DFT results

Compound & Space group & measured & Functional & Remark & Mean atomic volume [Å3/atom] \\
\hline
BaTeO4 & I41/a & BaTeO4 (P21/c): volume 16.71 Å³/atom (295 K, diffraction) & SevenNet-0 (machine-learned potential) & - & 18 \\
cubic barium zirconate & Pm-3m & volume 14.73 Å³/atom (diffraction) & GGA-PBE & - & 15 \\
Ge4PbSi2Sn & Pm & - & PET-MAD-S 1.6 (machine-learned potential) & - & 26 \\
Mo3CP2 & R32 & - & MACE-MPA-0 (machine-learned potential) & - & 13 \\
ordered HfSi0.5Ge1.5N4 & Cm & - & GGA-PBEsol & - & 11 \\
NbO4Ti & P-421m & - & MACE-MPA-0 (machine-learned potential) & - & 12 \\
thortveitite-type cadmium pyroarsenate & - & volume 13.55 Å³/atom (293 K, diffraction) & GGA-PBEsol & - & 14 \\
AsCdTe3 & C2/m & - & PBE+D3(BJ) & - & 31 \\
CuNiS8Zn2 & P-1 & - & r²SCAN & - & 16 \\
ordered Sc0.625Al0.125In0.25N & P2 & - & GGA-PBEsol & - & 11 \\
F6InSc & R-3 & - & GGA-PBEsol & - & 16 \\
ordered Hf0.5Zr0.25Ti0.25CuSi2 & I4mm & - & PET-MAD-S 1.6 (machine-learned potential) & - & 15 \\
pyrophanite (MnTiO3) & R-3 & volume 10.89 Å³/atom (diffraction) & GGA-PBEsol & not the ground state & 11 \\
CoPtRu2Si8 & P2/m & - & LDA & - & 14 \\
CHf3N2 & P6322 & - & GGA-PBEsol & - & 12 \\
zinc-blende indium phosphide & F-43m & volume 25.41 Å³/atom (diffraction) & GFN1-xTB (tight binding) & - & 27 \\
Al2GaLi3O6 & C2/m & - & r²SCAN+D3(BJ)-ATM & - & 8 \\
ordered Mo0.5W0.5O3 & P4mm & - & GGA-PBE & - & 14 \\
Ga3O6Sc & R3 & - & GGA-PBE & - & 11 \\
TiW3 & C2/m & - & GGA-PBEsol & - & 16 \\
bcc iron & Im-3m & volume 11.77 Å³/atom (300 K, diffraction) & MACE-MPA-0 (machine-learned potential) & - & 12 \\
B2PN & P4/mmm & - & MACE-MPA-0 (machine-learned potential) & - & 9 \\
LaNbO8Si2 & I-4m2 & - & SevenNet-0 (machine-learned potential) & - & 12 \\
ordered Ge0.5SiSn0.5C & Cm & - & r²SCAN & - & 15 \\